Computed values

formula, space group, case, theory, remark, result, expt.
langasite-type STGS, -, (10-10)-oriented surface, r²SCAN, with the H2O split, H2O adsorption energy at a metal or metalloid cation site -1.75 eV, -
tetragonal Ba3AlO5, I4/mcm, "neutral O vacancy, O-rich", r²SCAN, -, defect formation enthalpy ΔHf -0.21 eV, -
rock-salt magnesium sulfide, Fm-3m, (100)-oriented surface, r2SCAN+rVV10, -, valence band maximum below the vacuum level 5.72 eV, -
tetragonal Cs2PdAuBr6, I4/mmm, -, r2SCAN+rVV10, -, average volume per atom 30.2 Å³ per atom, -
hexagonal Na2Rh12Sb7, P-6, -, r²SCAN, -, mass per unit volume 9.42 g/cm^3; energy above the lowest-energy combination of other phases -3 meV/atom; atomization energy per atom 4.51 eV/atom; D(EF) 0.41 per eV per atom, -
orthorhombic Pt3SnBi2, Cmcm, (100)-oriented surface, RPBE, "on (100), next to Bi and Pt", "Ea(O2(g) dissociative adsorption, RPBE) 0.59 eV; RPBE transition-state energy for O2 dissociation 0.59 eV; dissociative chemisorption energy of O2 with fragments on neighbouring sites at the RPBE level -1.01 eV", -
trigonal Mo2In, P-3m1, -, r²SCAN, -, heat of formation 0.22 eV/atom, -
tetragonal Pt3CuZn4, I4/mmm, -, r²SCAN, -, average volume per atom 13.8 Å³ per atom, -
tetragonal ZrHg, P4/mmm, -, r²SCAN, -, shear modulus G 49 GPa; modulus of elasticity 129 GPa, -
Ag2SeCl6, R-3, -, HSE06, -, theoretical band gap Eg 3.27 eV, -
orthorhombic CdZn4Se4S, Imm2, Bi incorporated on the Se sublattice, "r2SCAN, against HSE06's band edges", -, donor CTL below the CB minimum 1.59 eV; acceptor CTL w.r.t. VBM 1.26 eV; depth of the defect's deepest level from the nearer band edge 1.04 eV, -
orthorhombic CsCuZrSe3, Cmcm, -, r²SCAN, -, average volume per atom 27.1 Å³ per atom, "volume = 26.32 Å³/atom (153 K, diffraction)"
tetragonal GaAlP2, P-4m2, (112)-oriented surface, the study of adsorption in HSE06 (starting from r2SCAN's structures), -, ΔE_ads(CO) at the HSE06 level -0.54 eV, -
cubic Hf3Zn3O, Fd-3m, -, r²SCAN, -, average volume per atom 15.2 Å³ per atom, -
cubic Cs3TeF, Pm-3m, -, r2SCAN+rVV10, -, magnetic moment per atom 0.00 μB/atom, -
cubic Y4InTe3, Pm-3m, -, r2SCAN+rVV10, -, mass per unit volume 6.08 g/cm^3; energy above the lowest-energy combination of other phases 17 meV/atom; atomization energy per atom 4.79 eV/atom; D(EF) 0.36 per eV per atom, -